Calculated properties

- half-Heusler TiPtSn: LAK V/N 20 Å³/atom; vs experiment: volume = 19.48 Å³/atom (diffraction)
- trigonal Hg₂STe (No. 156): DFT (LDA) V/N 29 Å³/atom
- rocksalt lanthanum antimonide (No. 225), biaxial ε∥ = -1%, (001) plane: DFT-PBEsol volumetric mass density 6.562 g/cm³, avg. NN distance rNN 3.194 Å, distance from lanthanum to the closest atom in its first coordination shell 3.194 Å, maximum first-shell La–neighbour separation r_max 3.233 Å, ε⊥ (normal to the (001) plane) 0.197 %
- cubic cadmium(II) fluoride, biaxial ε∥ = +2.4%, (001) plane: DFT-r2SCAN (remark: doubtful) direction-averaged hole mass mh (harmonic mean) 2.633 m0
- K2Sb2Al2O7 (P-3m1): r2SCAN+rVV10 electron effective mass m* 0.65 m0
- bromellite (beryllia): PET-OMat-S (machine-learned potential) V/N 7 Å³/atom; vs experiment: volume = 6.90 Å³/atom (diffraction)
- alpha-Ta2C (P-3m1), at 6 GPa: DFT-PBEsol average DOS within approximately ±0.2 eV of the Fermi level 0.229 states/eV per atom, mean Fermi velocity ⟨vF⟩ 4.417 10⁵ m/s, direction-averaged ωp 3.653 eV, intraband plasma energy for polarisation parallel to the basal plane 3.529 eV, ρ × λ (directional average) 22.29 10⁻¹⁶ Ω m², basal-plane ρλ 23.81 10⁻¹⁶ Ω m²
- rhombohedral Al4C3 (R-3m), at 15 GPa: DFT-PBE V/N 11 Å³/atom; vs experiment: Al4C3 (R-3m) at ambient pressure: volume = 11.42 Å³/atom (diffraction)